DFT results

With B1WC, we obtain for rhombohedral Mg1 S4 Zn3 in R3m, #160 (same cell size and shape as MgZn3Se4) a calculated lowest direct bandgap of 2.611 eV. Measurements on Zn0.75Mg0.25S (alloy, P63mc) find a band gap of 3.95 eV (film, 300 K, optical transmission).
With r2SCAN+rVV10, we obtain for rhombohedral Mg2 S3 Te2 Zn3 in R3m, #160 a formation enthalpy of -1.04 eV per atom.
Calculations on monoclinic Ag1 Al1 Au1 In1 S2 Se2 in C2, #5 with r²SCAN (remark: doubtful: the cell and its end members may not have kept one structure) yield a mixing energy relative to Au2InAlS2Se2 and Ag2InAlS2Se2 in the C2 structure of 9.728 meV/atom.
With PET-OMAD-S+D3(BJ) (machine-learned potential), we obtain for monoclinic As2 Bi1 Sc1 Se4 Te2 in Cm, #8 a bulk modulus of 48 GPa.